Crystal & Space group & Case & observed & Theory & Remark & Result \\
\hline
RbNa2NiF5 & P4/mbm & - & - & PBE+U & - & largest atomic spin magnetic moment 1.780 μB \\
Pb2TiTaO6 & P4/mmm & -1% uniaxial strain along [100] & - & TPSS & doubtful & largest atomic spin magnetic moment 0.438 μB \\
NiV2P2O10 & P21/c & - & - & DFT (r2SCAN) & - & largest atomic spin magnetic moment 1.680 μB \\
CdCl2-type NiCl2 & R-3m & +1% biaxial strain in the (0001) plane & unstrained NiCl2 (CdCl2 type, R-3m): ordered moment = 2.11 μB (for Ni) & rev-vdW-DF2 & - & largest atomic spin magnetic moment 1.426 μB; elastic strain energy 1.094 meV atom⁻¹; mean in-plane normal stress in the tension-positive convention 1.171 GPa \\
KNaNiF4 & Fmm2 & at 2.5 GPa & - & DFT-PBE & - & largest atomic spin magnetic moment 1.572 μB \\
Sr2Mn2Zn5F18 & P-1 & - & - & PBE+U & - & largest atomic spin magnetic moment 4.680 μB \\
VBr3 & - & 2D sheet, +1.5% biaxial strain in its plane & - & LAK & doubtful: the run may have ended in a false, metastable or unconverged electronic or spin state & largest atomic spin magnetic moment 1.999 μB \\
Ce3InO & Pm-3m & - & - & HSEsol & - & largest atomic spin magnetic moment 1.033 μB \\
ScV2Ru5B2 & Cmmm & - & - & DFT-PBE & - & largest atomic spin magnetic moment 0.000 μB \\
TiBiFe2O6 & R3 & - & - & DFT-PBEsol & - & largest atomic spin magnetic moment 3.540 μB \\
FeBi2Se4 & - & 2D sheet, +3% biaxial strain in its plane & - & DFT-PBE & - & largest atomic spin magnetic moment 0.002 μB \\
BaSr2Co3O6 & P6322 & - & - & PBE+U & - & largest atomic spin magnetic moment 2.510 μB \\
Li2MnO3 & C2/m & - & Li2MnO3 (monoclinic layered honeycomb, C2/m): ordered moment = 2.29 μB (single crystal, for Mn, 10 K, single-crystal neutron diffraction) & DFT (LDA) & not the ground state; doubtful: it relaxed to a cell whose proportions differ from the given one's by over 8% & largest atomic spin magnetic moment 1.578 μB \\
Na5V2O6 & P-31m & - & - & PBE+U & - & largest atomic spin magnetic moment 1.290 μB \\
Li4FeF7 & F-43m & - & - & DFT-PBEsol & - & largest atomic spin magnetic moment 4.156 μB \\
Sm2O3 & P-3m1 & - & - & hybrid DFT (HSE06) & - & largest atomic spin magnetic moment 4.910 μB \\
MnNiP2S6 & C2 & +2.4% biaxial strain in the (001) plane & - & rev-vdW-DF2 & - & largest atomic spin magnetic moment 4.117 μB; elastic strain energy 9.749 meV atom⁻¹; mean in-plane normal stress in the tension-positive convention 3.411 GPa \\
NiPS3 & C2/m & -1% biaxial strain in the (001) plane & unstrained NiPS3 (C2/m): ordered moment = 1.05 μB (for Ni, by neutron diffraction) & DFT (LDA) & - & largest atomic spin magnetic moment 0.904 μB; elastic strain energy 2.282 meV atom⁻¹; mean in-plane normal stress in the tension-positive convention -2.188 GPa \\
Tl2InCrF6 & Fm-3m & - & - & DFT (r2SCAN) & - & largest atomic spin magnetic moment 2.900 μB \\
Hf2NbVO8 & Cmm2 & -3% uniaxial strain along [100], other dimensions held & - & DFT-PBEsol & - & largest atomic spin magnetic moment 1.655 μB; elastic strain energy 17.34 meV atom⁻¹; axial stress under uniaxial loading (tensile positive) -15.91 GPa \\
KVOTe & Pmm2 & - & - & hybrid DFT (HSE06) & - & largest atomic spin magnetic moment 2.198 μB \\
Sr3CrMn2O9 & R3m & - & - & DFT (r2SCAN) & - & largest atomic spin magnetic moment 2.780 μB \\
MnN & Fm-3m & - & MnN (theta-MnN, tetragonally distorted NaCl type, I4/mmm): ordered moment = 3.3 μB (for Mn, 300 K, neutron powder diffraction) & hybrid DFT (HSE06) & - & largest atomic spin magnetic moment 3.689 μB \\
NiZrNb2O8 & P2 & - & - & DFT (r2SCAN) & - & largest atomic spin magnetic moment 1.700 μB \\